Calculated properties

1. hexagonal As3 Cs2 Mo3 in P-6m2: r²SCAN theoretical bandgap energy 0.00 eV
2. orthorhombic B1 W3 in Cmcm: r²SCAN enthalpy of formation -0.12 eV atom⁻¹
3. orthorhombic LuFeO3 in Pnma: r2SCAN+U shear modulus of elasticity 92 GPa, E-modulus 238 GPa
4. monoclinic Mn6 O19 Sr7 in C2/m: r2SCAN (on a learned potential's structures, which DFT didn't relax again where its forces were small, with any size correction from that potential's own relaxations) (remark: here with no correction for the supercell's size) V_O hopping barrier E_mig for the easiest percolating pathway 0.91 eV
5. monoclinic K2 Ni2 O6 Te1 in C2/m: r2SCAN+U theoretical minimum vertical gap between the valence and conduction bands 3.16 eV, theoretical band gap including spin-orbit coupling 3.15 eV
6. cubic Mn3 Ni20 P6 in Fm-3m: r²SCAN V/N 11.3 Å3/atom
7. hexagonal B6 Cr2 Li1 in P6/mmm: r²SCAN shear modulus of elasticity 134 GPa, E-modulus 316 GPa
8. orthorhombic Al3 La2 Si1 in Pmm2: r²SCAN volumetric mass density 4.39 g/cm^3, energy relative to the most stable decomposition products 8 meV per atom, E_coh per atom 4.52 eV atom⁻¹, density of states at the Fermi level 0.39 per eV per atom
9. HfPtGe in Pnma: r²SCAN volumetric mass density 14.71 g/cm^3, energy relative to the most stable decomposition products 108 meV per atom, E_coh per atom 6.27 eV atom⁻¹, density of states at the Fermi level 0.05 per eV per atom
10. rhombohedral O3 Y2 in R-3c: r²SCAN bulk elastic modulus 148 GPa; vs experiment: O3 Y2 (Ia-3): bulk modulus = 146 GPa (powder, equation of state)
11. orthorhombic Ag1 As1 Pt1 S2 in Cmc21, (010) surface: r2SCAN+rVV10 electron affinity (semilocal DFT) 4.26 eV, ionization energy (IE) calculated with a semilocal XC functional 4.48 eV
12. tetragonal Ta1 W4 in I4/m: r²SCAN shear modulus of elasticity 136 GPa, E-modulus 354 GPa; vs experiment: Ta0.2W0.8 (alloy, Im-3m): Young's modulus = 321 GPa (polycrystal, powder metallurgy, read from smoothed curve)
13. VFeAs2 in Pbcn: r²SCAN bulk elastic modulus 96 GPa
14. Li2SiOS2 in Cmc21: HSE06 V/N 17.2 Å3/atom
15. monoclinic Cd1 In1 Li1 Se3 in Cm, (51-2) surface: r2SCAN+rVV10 surface formation energy 0.53 J m⁻²
16. monoclinic Ca7 Mg1 Sc16 Se32 in C2/m, spin-restricted: HSEsol volumetric mass density 4.31 g/cm^3